monoclinic yttrium oxide (space group #12), pressurized to 5 GPa by r²SCAN → average volume per atom 13.3 Å³/atom; vs experimental value: Y2O3 (Ia-3) at ambient pressure: volume 14.87 Å³/atom (diffraction)
orthorhombic ordered In0.8Al0.2As0.8Sb0.2 (space group #44) by GGA-PBEsol → average volume per atom 28.2 Å³/atom
monoclinic intermetallic W2MoAl7Co (space group #8) by HSE → average volume per atom 14.4 Å³/atom
CaTe (space group Pm-3m), at 0.5 GPa by DFT-LDA → average volume per atom 27.4 Å³/atom; vs experimental value: CaTe (Fm-3m) at ambient pressure: volume 31.93 Å³/atom (diffraction)
Ba4SrCaN2Bi2 (space group Cmmm) by SOGGA → average volume per atom 30.1 Å³/atom
Ba3Sn5 (space group Cmcm) by SG4 → average volume per atom 33.4 Å³/atom; vs experimental value: volume 34.51 Å³/atom (diffraction)
trigonal intermetallic CoNi3Cu2 (space group #164) by PET-OMat-S (machine-learned potential) → average volume per atom 11.1 Å³/atom
trigonal CdZn5Se4Te2 (space group #157) by HSE → average volume per atom 25.9 Å³/atom
monoclinic lead zinc tin telluride Pb2ZnSnTe4 (space group #10) by N12 → average volume per atom 30.4 Å³/atom
trigonal calcium astatide (space group #164), +3% biaxial strain parallel to (0001) by r²SCAN+D3(BJ) → average volume per atom 45.2 Å³/atom
MgPb2Zn3Te6 (space group Pmm2) by PET-OMat-S (machine-learned potential) → average volume per atom 36.0 Å³/atom
orthorhombic Ca4Ir2NiPtN4 (space group #69) by GGA-PBEsol → average volume per atom 15.9 Å³/atom
monoclinic C3H6Se (space group #14) by r²SCAN+D3(BJ) → average volume per atom 9.6 Å³/atom
hexagonal WMo2Se2Te4 (space group #187) by rev-vdW-DF2 → average volume per atom 24.5 Å³/atom
orthorhombic vanadium tantalum boride VTa3B4 (space group #25) by GGA-PBEsol → average volume per atom 10.6 Å³/atom
triclinic C10H7F2N3O (space group #2), pressurized to 1 GPa by r²SCAN+rVV10 → average volume per atom 9.2 Å³/atom; vs experimental value: C10H7F2N3O (P-1) at ambient pressure: volume 10.66 Å³/atom (294 K, diffraction)
Sr (space group Im-3m), +1.5% biaxial strain in the (111) plane by GGA-PBEsol → average volume per atom 52.5 Å³/atom; vs experimental value: unstrained Sr (Fm-3m): volume 56.32 Å³/atom (diffraction)
orthorhombic barium lutetium silver sulfide BaLuAgS3 (space group #63), +0.5% biaxial strain parallel to (001) by GGA-PBEsol → average volume per atom 22.9 Å³/atom
ZrCo5NiGe6 (space group Cmm2), -2% biaxial strain in the (010) plane by MACE-MPA-0 (machine-learned potential) → average volume per atom 13.1 Å³/atom
trigonal Cd5HgS5Te (space group #156), pressurized to 4 GPa by HSE → average volume per atom 25.5 Å³/atom
mu-Nb6Co7 (space group #166) by HSE → average volume per atom 14.4 Å³/atom
triclinic C20H16Br2 (space group #2), +0.8% biaxial strain parallel to (001) by r²SCAN+D3(BJ) → average volume per atom 10.4 Å³/atom; vs experimental value: unstrained C20H16Br2 (P-1): volume 10.60 Å³/atom (133 K, diffraction)
rhombohedral GdOH (space group #166), +1.5% biaxial strain parallel to (0001) by MACE-MPA-0 (machine-learned potential) → average volume per atom 13.6 Å³/atom
tetragonal intermetallic RuCuCo2Al4 (space group #139) by BLYP → average volume per atom 13.1 Å³/atom
orthorhombic chromium(II) chloride (space group #36) by r²SCAN+D3(BJ) (remark: not the ground state) → average volume per atom 22.7 Å³/atom; vs experimental value: CrCl2 (Pnnm): volume 23.00 Å³/atom (diffraction)
tetragonal intermetallic Hf5FeZn4 (space group #123) by DFT-LDA → average volume per atom 16.3 Å³/atom
monoclinic ordered SnS0.5Se0.125Te0.375 (space group #12), uniaxial [001] strain of -2% by r²SCAN → average volume per atom 27.4 Å³/atom
Ti2W2C3 (space group R-3m) by r²SCAN → average volume per atom 11.5 Å³/atom
hexagonal Hf4AuGeC2 (space group #187) by HSE → average volume per atom 16.2 Å³/atom
monoclinic intermetallic CuPdTi2 (space group #6) by EAM (force field) → average volume per atom 15.8 Å³/atom
Mg2InSbO6 (space group R3), +1% uniaxial strain along [0001] by PET-OMAD-S (machine-learned potential) → average volume per atom 11.4 Å³/atom
rhombohedral Ge3AsO4F3 (space group #146) by r²SCAN+rVV10 → average volume per atom 16.0 Å³/atom